DFT results

HISS run on BaInSr, (110)-cut slab, t ≈ 14 Å, outermost Ba atoms replaced with La finished: calculated band gap = 0.00 eV
PBEsol run on BGe₅N₈ in P1, far configuration (remark: doubtful: the moment doesn't fit the electron count, so bands are partly filled on this k-mesh) finished: M_tot per cell = 1.5 μ_B, largest single-site spin moment (m_max) = 0.298 μ_B
PBEsol run on Mg2Zn3O5 in C2 finished: hole effective mass (harmonic mean over directions) = 0.852 m_e, VRH shear modulus G = 41.43 GPa, E_VRH = 112.7 GPa, Poisson's ratio (Hill) = 0.360, longitudinal wave speed c_L in a polycrystal = 6.434 km/s, v_t (polycrystal) = 3.012 km/s
MACE-MPA-0 (machine-learned potential) run on Bi₄EuMg₂Sr in Cmcm finished: bulk modulus K = 32 GPa
MACE-MPA-0 (machine-learned potential) run on Ga₇PdY₂ in P4̄m2, substitutional Al impurity at the Ga site (Al_Ga) (site 2 of 5), on 1 of 28 sublattice sites finished: substitution energy = -0.05 eV
TM run on MgCdSeTe in Cc, (010) surface, 8.8 Å film finished: EA = 3.63 eV
r2SCAN run on AuIr₂Si₂(101) slab in I4/mmm, 10.4 Å thin film finished: mean nearest-neighbour distance = 2.413 Å, vertical distance between the film's topmost and bottommost nuclei = 9.303 Å, closest atom–atom distance = 2.267 Å
r2SCAN run on Ba3Zn2Sn2 in C2/m, Hg substituting for Zn, 1 in 8 finished: substitution energy = -0.62 eV
r2SCAN run on TiPt2Zn2 in C2/m, (100) surface, 9.2 Å film finished: surface energy σ = 1.76 J m-2
HSE06 run on HfZrNb2N4 in P-6m2, neutral Hf vacancy, 32-atom cell finished: DOS within ~0.4 eV of E_F = 0.245 states/eV per atom
PBEsol run on Al₂C₃Nb₂Ti₃ in R3m, neutral C vacancy (V_C) (site 3 of 3), 40-atom simulation cell finished: DOS within ~0.4 eV of E_F = 0.441 states/eV per atom
PBEsol run on Hg₂SeTe₃Zn₂ in P4̄m2, substitutional vanadium impurity at the Zn site, on 1 of 8 sublattice sites finished: calculated E_gap (HOMO-LUMO) = 0.000 eV
PBEsol run on YFeF6 in C2/m, (100) surface, 10.5 Å film finished: mean nearest-neighbour distance = 1.939 Å, vertical distance between the film's topmost and bottommost nuclei = 11.79 Å, closest atom–atom distance = 1.816 Å
r2SCAN run on AsSn₂Te(112̄0) slab in R3̄m, 8.4 Å thin film finished: calculated band gap = 0.00 eV
r2SCAN+rVV10 run on MnPd₉Ti₂ in P4/mmm finished: DOS within ~0.4 eV of E_F = 0.521 states/eV per atom, spin polarisation near the Fermi level = 4.66 %, largest single-site spin moment (m_max) = 4.285 μ_B
r2SCAN run on Ag₃Se₃Sn in R3̄, substitutional Ge impurity at the Sn site (Ge_Sn), on 1 of 4 sublattice sites finished: substitution energy = 0.66 eV
HSE06 run on La2Sc2HfZrPt4 in C222 finished: atomic volume = 23.0 Å³ per atom
PBEsol+DMFT run on C₆CrTa₅ in P1̄ finished: maximum dynamically screened moment of a d shell in the paramagnetic state = 1.374 μ_B, maximum equal-time d-shell moment = 2.297 μ_B
r2SCAN run on Rb4IrO4 in C2/m, neutral O interstitial, 36-atom cell finished: M_tot per cell = 12 μ_B, largest single-site spin moment (m_max) = 1.355 μ_B
r2SCAN+D3(BJ)-ATM run on AcBiNa₂Se₄ in P2/m, neutral Na-on-Bi antisite defect (Na_Bi), 32-atom simulation cell finished: calculated largest spacing between adjacent energy levels near the Fermi level = 2.004 eV, calculated E_gap (HOMO-LUMO) = 0.000 eV
LDA run on Cs2HgClBr3 in Immm (remark: doubtful: it includes the strain energy of another functional's geometry) finished: ΔE_f = -1.58 eV per atom
HSE06 run on Ba2IrO4 in P4/mmm, neutral O vacancy, 28-atom cell (remark: not the ground state) finished: calculated largest spacing between adjacent energy levels near the Fermi level = 1.222 eV, calculated E_gap (HOMO-LUMO) = 1.222 eV, M_tot per cell = 8 μ_B, largest single-site spin moment (m_max) = 1.446 μ_B [observed: Ba2IrO4 (I4/mmm): band gap = 0.11 eV (film, 295 K, optical absorption edge)]
HSE06 run on Cd₇Se₅Te₂ in R3m, substitutional Li impurity at the Cd site (Li_Cd) (site 7 of 7), on 1 of 21 sublattice sites (remark: doubtful: it includes the strain energy of another functional's geometry) finished: substitution energy = 0.28 eV
BLYP run on Bi₂Ca₂CsRb in P4mm, neutral Cs vacancy (V_Cs), 24-atom simulation cell (remark: doubtful) finished: M_tot per cell = 0.004 μ_B, largest single-site spin moment (m_max) = 0.000 μ_B
MACE-MPA-0 (machine-learned potential) run on AgAu₄ in I4/mmm, neutral Ag-on-Au antisite defect (Ag_Au) (next to 4 Ag and 8 Au), 25-atom supercell, Ag-rich conditions finished: ΔE_f = -0.09 eV
LDA run on SbAs3Se8 in Cm finished: calculated band gap = 0.37 eV
HISS run on CrMoSc₂ in P4mm, neutral Cr vacancy (V_Cr), 32-atom simulation cell finished: DOS within ~0.4 eV of E_F = 0.570 states/eV per atom
optPBE-vdW run on Fe₆Ga₄Ge₅Si₃ in Amm2 finished: DOS within ~0.4 eV of E_F = 0.448 states/eV per atom
HISS run on MgO₃Zn₂(112̄0) slab in P3̄m1, 6.0 Å thin film finished: calculated lowest direct band-gap energy E_dir = 3.045 eV [observed: MgO3Zn2 (alloy, P63mc): band gap = 3.99 eV (film, optical transmission)]
HSE06 run on MgTe in Imm2, Bi substituting for Te, under +0.5% of biaxial strain in the (110) plane, 1 in 16 finished: calculated largest spacing between adjacent energy levels near the Fermi level = 1.853 eV, M_tot per cell = 1 μ_B, largest single-site spin moment (m_max) = 0.315 μ_B [observed: undoped MgTe (zincblende, F-43m): band gap = 3.4 eV (direct, low temperature)]
HSE06 run on ordered Mg₀.₁₂₅Zn₀.₈₇₅S in P3m1, neutral Mg-on-Zn antisite defect (Mg_Zn) (site 1 of 3), 32-site supercell, all Δμ = 0 relative to the elemental phases (remark: doubtful: it includes the strain energy of another functional's geometry) finished: ΔE_f = -1.10 eV
PBEsol run on AgAl₅Ti₄(110) slab in P4/mmm, 8.0 Å thin film finished: surface energy σ = 1.71 J m-2